According to vdW-DF3-opt1, C1 Ge5 Si5 Zr1 [P3m1] (remark: doubtful: it includes the strain energy of another functional's geometry) has an E_f of 0.29 eV/atom. At the SCAN+rVV10 level, trirutile-type magnesium ditantalate (-4.5% (001) biaxial strain, out-of-plane dimension fixed) shows an orientationally averaged effective hole mass (harmonic average) of 1.682 m_e. According to PET-MAD-S 1.6 (machine-learned potential), Cd5 Pd4 [C2/m] (remark: without LO-TO splitting) has an ω_max(Γ) of 175 cm-1. According to GLLB-SC, Mg2Al2Se5 [P-3m1] (at 3 GPa) has an orientationally averaged effective hole mass (harmonic average) of 0.715 m_e. At the r²SCAN level, Mg2RhAl3 [R-3m] (at 10 GPa) shows an electronic DOS in a window of about ±0.2 eV centered on the Fermi energy of 0.275 states/eV per atom, an isotropic shear modulus μ (Hill approximation) of 86.66 GPa, a VRH Young's modulus of 215.7 GPa, a C11 of 243.5 GPa, a C12 of 79.98 GPa and a C13 of 80.78 GPa. According to SevenNet-l3i5 (machine-learned potential), Au1 La1 O3 [Pm-3m] has an isotropic shear modulus μ (Hill approximation) of 42.03 GPa, a VRH Young's modulus of 118.3 GPa, a C11 of 368.9 GPa, a C12 of 134.3 GPa, a C44 of 17.56 GPa and a Voigt-Reuss-Hill Poisson ratio ν_VRH of 0.407. According to AM05, O6 S1 Y2 [I-42m] has an atomic volume of 12.6 Å³ per atom. At the GGA-PBE level, Hf1 Mn6 Ti4 Zr5 [Amm2] shows a lattice constant a of 5.410 Å, a cell parameter along the b axis of 13.08 Å and a c-axis lattice parameter of 7.582 Å. Experimentally, Au2Pb (Fd-3m) has a volume of 20.75 Å³/atom (diffraction). According to BLYP, Au2Pb [Fm-3m] has an atomic volume of 28.6 Å³ per atom. According to SG4, Cu3AuS2 [R32] has an orientationally averaged effective hole mass (harmonic average) of 1.173 m_e, a C11 of 117.8 GPa, a C12 of 91.40 GPa, a C13 of 35.02 GPa and a C33 of 93.62 GPa. According to r²SCAN, Ir1 La1 Pd1 Sb2 [P4/nmm] has an atomic volume of 22.4 Å³ per atom. According to GW (G0W0@HSE06), Ba3SrTaNbO9 [P3m1] has a calculated E_gap of 5.37 eV. At the GGA-PBEsol level, Fe3 Ga4 Mn1 [R3] shows an E_f of -0.11 eV/atom. At the PET-OMat-S (machine-learned potential) level, Al5 Ir1 Ti4 [P4/mmm] shows an atomic volume of 15.8 Å³ per atom. At the LDA level, C2 N2 S2 Se1 [Pnma] shows a calculated E_gap of 1.88 eV. According to HSE06, Pt2 Sc1 Zn1 [Fm-3m] has an atomic volume of 16.0 Å³ per atom. According to r²SCAN, Cd2 Hg2 Mg1 S5 [R3m] (pressurized to 4 GPa) has a relative volume change of -5.699 %. According to r2SCAN+rVV10, Cr1 Mo2 N4 Nb1 [P-3m1] has an electronic DOS in a window of about ±0.2 eV centered on the Fermi energy of 0.427 states/eV per atom. At the r²SCAN level, Ba1 Cl1 P1 Sr1 [R3m] shows an E_f of -1.94 eV/atom. According to GGA-PBEsol, F12 Mn1 Sn1 Tl4 [R-3m] (pressurized to 6 GPa) has an atomic volume of 14.6 Å³ per atom. At the PBEsol+DMFT level, B1 Fe1 Ni2 [Pnma] shows a maximum long-time d-shell magnetic moment in the paramagnetic phase of 1.800 μB and a maximum instantaneous local moment of a d shell of 2.324 μB. According to GGA-PBEsol, thortveitite-type scandium pyrosilicate (pressurized to 5 GPa) has an electron effective mass of 1.86 m_e. According to HSE06+BSE, Hf1 In2 Mg1 N4 [P2/m] has a reflectivity at 589 nm of 24.08 % and a RI at 589 nm of 2.927. At the GGA-PBEsol level, Mg1 Ru4 Ti3 [R-3m] shows an E_f of -0.54 eV/atom.